Simulation summary

| formula | space group | method | result | lab value |
|---|---|---|---|---|
| calcium titanium oxide (CaTiO3) | R3c | DFT (r2SCAN) | electronic permittivity by r2SCAN 5.22 | CaTiO3 (Pnma): electronic permittivity 5.7 (single crystal, infrared reflectivity fit) |
| intermetallic BaPtBi | P6_3/mmc | DFT (r2SCAN) | theoretical band gap 0.00 eV | - |
| indium gallium selenide InGa2Se3 | C2/m | r²SCAN+rVV10 | volume 26.2 Å³ per atom | - |
| intermetallic SrPb2 | Imma | DFT (r2SCAN) | volume 34.4 Å³ per atom | - |